Simulation summary

monoclinic LaLu$_8$Y$_7$O$_{16}$(O$_2$)$_8$ [Cm, no. 8] was studied in r²SCAN, where its bulk modulus K equals 162 GPa.
Interstitial Br in Zr5NbC6 [C2/m] was studied in r²SCAN, where its change in total cell magnetisation on addition of one bromine atom equals 0.00 μ_B.
Within PBEsol, the (101) surface of Ti5Si4 [Pnma] is found to have a work function of 4.13 eV.
Within r²SCAN, orthorhombic Sc$_2$GaAs [Cmcm, no. 63] is found to have a shear modulus μ of 53 GPa and a Young's modulus of 132 GPa.
Within r²SCAN, orthorhombic RbNbN$_2$(101) surface [Pbca, no. 61] is found to have a surface energy of 1.45 J/m^2.
tetragonal Mg$_2$Pt(211) surface [I4/mcm, no. 140] was studied in r²SCAN, where its work function equals 3.90 eV.
Within r²SCAN, Bi2Al4O9 [Pbam] is found to have a depth of the hole polaron level of 1.74 eV and a self-trapped hole (STH) binding energy of 0.549 eV.
Experiment gives BiVO4 (I41/amd) a density of 6.25 g/cm³ (dreyerite, X-ray). Within r²SCAN, tetragonal zircon BiVO$_4$ is found to have a ρ of 6.26 g/cm3, an energy relative to competing phases of -61 meV/atom and an E$_{coh}$ of 5.17 eV per atom.
When Na2BaSi4 (Ima2) is measured, the volume is 26.21 Å³/atom (296 K, diffraction). orthorhombic Na$_2$BaSi$_4$ [Ima2, no. 46] was studied in HSE06, where its mean atomic volume equals 26.1 Å³ per atom.
Within r²SCAN, monoclinic Hf$_5$N$_2$ [C2/c, no. 15] is found to have a surface energy γ of the lowest-energy face in its most stable termination at the nitrogen-rich limit of 1.99 J/m^2 and a WF of the most easily formed facet in its most stable termination at the nitrogen-rich chemical potential limit of 4.09 eV.
NiAs-type ZrTe(10$\bar{1}$2) surface [P6$_3$/mmc, no. 194] was studied in r²SCAN, where its surface energy equals 0.76 J/m^2.
Within r²SCAN, rhombohedral Bi$_4$Rh$_3$IrS$_4$ [R3, no. 146] is found to have a net magnetic moment μ of 0.00 μB/atom.
A dilute Bi solute in Ti$_3$InC$_2$ MAX phase was studied in r²SCAN, where its enthalpy of solution of Bi equals -0.54 eV, its E$_{sol}$(Bi) at the solubility limit equals -0.33 eV and its lattice volume change per dissolved bismuth atom equals 1.3 Å³.
tetragonal Dy$_5$Tl$_3$ [I4/mcm, no. 140] was studied in r²SCAN, where its mean atomic volume equals 28.6 Å³ per atom.
Within HSE06+D3, orthorhombic HfGeS$_3$ [Pnma, no. 62] is found to have a calculated band-gap energy of 1.56 eV.
Within r²SCAN, tetragonal Fe$_3$Co$_4$(110) surface [I4/mmm, no. 139] is found to have a work function of 4.92 eV.